Sc<sub>3</sub>IrGaAl<sub>2</sub>Ge<sub>2</sub> (Amm2) | LDA | average volume per atom: 16.6 Å³ per atom
TiSiO<sub>4</sub> (Cmmm) | r2SCAN+rVV10 | directionally averaged hole effective mass (harmonic mean): 1.714 m_0
POF (P2<sub>1</sub>) | HSE06+D3(BJ) | lowest ω<sub>opt</sub>(Γ) (< 0 if imaginary): 58.72 cm⁻¹
Pb2Fe2OS2F2 (I4/mmm) | r2SCAN | unit-cell parameter a: 3.993 Å | lattice constant c: 18.61 Å | mass per unit volume: 7.213 g/cc | average nearest-neighbor distance: 2.365 Å | distance from oxygen to the closest atom in its first coordination shell: 1.996 Å | longest O bond length in the first coordination shell: 1.996 Å
BaPtTlSn<sub>2</sub> (Imm2) | HSE06 | average volume per atom: 27.6 Å³ per atom
ZrTiGe (P4/nmm) | PBEsol | mean density of states in a window of roughly ±0.4 eV centred on E<sub>F</sub>: 0.821 states/eV per atom | frequency of the highest optical mode at Γ in the computed cell: 323.7 cm⁻¹
Sn2Pb3Si3 (Cmm2), +0.5% biaxial strain in the (001) plane | PBEsol (remark: without LO-TO splitting) | ω<sub>max</sub>(Γ): 367 cm⁻¹
Zr<sub>4</sub>AgGa (I422), -2.4% uniaxial strain along [100] | HISS | average volume per atom: 20.8 Å³ per atom
Ti6InBi (P-6m2) | r2SCAN (remark: without LO-TO splitting) | ω<sub>max</sub>(Γ): 263 cm⁻¹
Sr<sub>2</sub>CoCu (R3m) | PBEsol | net magnetic moment μ: 0.06 μB per atom
MgPd<sub>5</sub> (Cmmm) | HSE06 | average volume per atom: 15.1 Å³ per atom
Mg<sub>2</sub>AgZn<sub>2</sub>Hg (C2/m), +2.25% biaxial strain in the (001) plane, other dimensions held | HSE06 (remark: without LO-TO splitting) | ω<sub>max</sub>(Γ): 224 cm⁻¹
delafossite YCuO<sub>2</sub> (R-3m), -1% biaxial strain in the (11-20) plane | MACE-MPA-0 (machine-learned potential) | elastic strain energy: 2.298 meV/atom | average in-plane stress (σ<sub>xx</sub> + σ<sub>yy</sub>)/2 (tensile > 0): -2.321 GPa
Hf<sub>4</sub>CN<sub>3</sub> (Pmmm) | HSE06 | Debye temperature from elastic constants: 547.7 K
Zn<sub>3</sub>V<sub>2</sub>O<sub>8</sub> (P-1) | CHGNet 0.3.0 (machine-learned potential) | lowest ω<sub>opt</sub>(Γ) (< 0 if imaginary): 37.63 cm⁻¹
HfCuP (P-6m2) | r2SCAN (remark: without LO-TO splitting) | ω<sub>max</sub>(Γ): 412 cm⁻¹
LaPtGe<sub>2</sub>As (I4mm) | r2SCAN | mass per unit volume: 8.963 g/cc | average nearest-neighbor distance: 2.668 Å | unit-cell parameter a: 4.629 Å | lattice constant c: 9.582 Å | mean As-site bond distance (CN = 5): 2.624 Å
double perovskite Cs<sub>2</sub>InBiCl<sub>6</sub> | HSE06 | computed band gap: 1.91 eV
Nb2CuGe (P4/mmm) | HSE06 | elastic constant C<sub>13</sub>: 148.8 GPa | elastic constant C<sub>33</sub>: 231.6 GPa | elastic constant C<sub>44</sub>: 116.1 GPa | polycrystalline Poisson's ratio ν (Hill average): 0.341
Ti2Fe3P2 (R3m), on the lattice of Ti2Ru3P2 | HSE06 | lowest ω<sub>opt</sub>(Γ) (< 0 if imaginary): 157.1 cm⁻¹
Ba<sub>2</sub>Nb<sub>2</sub>O<sub>7</sub> (C2/m), at 16 GPa | PBEsol (remark: without LO-TO splitting) | ω<sub>max</sub>(Γ): 829 cm⁻¹
AgGaSeTe (I2<sub>1</sub>2<sub>1</sub>2<sub>1</sub>) | LDA | average volume per atom: 26.2 Å³ per atom
PbCd5Se6 (R3) | HSE06 (remark: without LO-TO splitting) | ω<sub>max</sub>(Γ): 188 cm⁻¹
Sn<sub>2</sub>Ge<sub>5</sub>C (Cmm2) | r2SCAN | lowest ω<sub>opt</sub>(Γ) (< 0 if imaginary): 68.87 cm⁻¹
InGaP2 (R3m) | r2SCAN (remark: without LO-TO splitting) | ω<sub>max</sub>(Γ): 372 cm⁻¹ [expt.: InGaP2 (alloy, F-43m): highest zone-centre phonon = 372 cm⁻¹ (infrared transmission)]
TaW<sub>2</sub>MoCo<sub>2</sub> (Fmm2) | SevenNet-l3i5 (machine-learned potential) | average volume per atom: 14.5 Å³ per atom
ordered Si<sub>0.5</sub>Ge<sub>0.125</sub>Sn<sub>0.375</sub> (Amm2) | PBEsol | E<sub>form</sub>: 0.13 eV atom⁻¹
RbAgSe (P63/mmc), on the lattice of RbAgS | MN15 | computed band gap: 2.44 eV
Sn<sub>5</sub>Ge<sub>4</sub>Si<sub>3</sub> (Cm) | LDA | E<sub>form</sub>: 0.14 eV atom⁻¹
CoAl<sub>2</sub> (Fm-3m) | PBEsol+DMFT | largest paramagnetic-state d-shell local moment at long times: 0.124 μB | maximum instantaneous local moment of a d shell: 1.304 μB | effective mass enhancement: 1.256
CoPtNi (Imm2) | PBEsol (remark: without LO-TO splitting) | ω<sub>max</sub>(Γ): 236 cm⁻¹
MgMnPt<sub>2</sub> (Pmmm) | r2SCAN | longest Pt bond length in the first coordination shell: 2.937 Å